Computed values

1. ordered WS1.25Se0.75 (Cm, #8), ordering with Cm symmetry, 25% of pairs unlike: DFT-PBE (remark: doubtful: it includes the strain energy of another functional's geometry) ΔEf -0.73 eV per atom
2. Nd3MnBi5 intermetallic (P63/mcm, #193): DFT-PBE ΔEf -0.54 eV per atom
3. Pb4C3Ge (P-4m2, #115): DFT-PBEsol near-Fermi-level density of states (DOS, window half-width ≈ 0.2 eV) 0.181 states/eV per atom
4. TaNb2C3 (P2/m): PET-OMat-S (machine-learned potential) VRH shear modulus G 163.3 GPa, Hill-averaged Young's modulus 413.3 GPa, Poisson's ratio (Voigt–Reuss–Hill average) 0.266, longitudinal acoustic velocity (polycrystalline average) 7.223 km/s, polycrystalline transverse sound velocity 4.080 km/s, Debye temperature ΘD from the average sound velocity 600.9 K
5. ordered Ta0.5Nb0.5P (Imm2, #44): DFT-PBEsol lowest optical phonon frequency at Γ (imaginary shown as negative) 163.4 cm⁻¹
6. ordered In0.5Ga0.5As0.5Sb0.5 (R3m, #160): DFT-PBE V/N 29.8 Å3/atom
7. Fe (Fm-3m): DFT-PBE (remark: doubtful) V/N 10.3 Å3/atom; vs measured: volume = 11.58 Å³/atom (diffraction)
8. FeGeSi (Cmmm, #65): PET-OMat-S (machine-learned potential) V/N 13.5 Å3/atom
9. ordered Ge1.5Si1.5N4 (Imm2, #44): DFT-PBE calculated minimum direct band gap 2.103 eV
10. ordered GaSe0.5S0.5 (P63mc, #186), under biaxial strain of -0.5% in the (0001) plane: PBE+D3(BJ) (remark: doubtful) average electron effective mass 0.16 m_0
11. VTaO4 (vanadium tantalum oxide) (Cmmm, #65): DFT-r2SCAN (remark: doubtful: it includes the strain energy of another functional's geometry) total energy with respect to the Cmc21 structure -135.3 meV/atom
12. BiNbCl8 (bismuth niobium chloride) (C2/m, #12): PET-OMat-S+D3(BJ) (machine-learned potential) VRH shear modulus G 5.95 GPa, Hill-averaged Young's modulus 15.24 GPa
13. TaVC2 (tantalum vanadium carbide) (P-6m2, #187), uniaxially strained by +2% along [0001], zero transverse strain: MS2 (remark: doubtful) average electron speed at the Fermi level 3.329 10⁵ m/s
14. ordered ZnSe0.5Te0.5 (P3m1, #156): HSE06@PBE calculated bandgap energy 1.22 eV; vs measured: ZnSe0.5Te0.5 (alloy, F-43m): band gap = 2.12 eV
15. hcp Re (P63/mmc, #194), under biaxial strain of -0.75% in the (0001) plane: PET-OMAD-S (machine-learned potential) lowest optical phonon frequency at Γ (imaginary shown as negative) 115.8 cm⁻¹
16. HfW2ZrSi4 (Pm): DFT-PBEsol ΔEf -0.46 eV per atom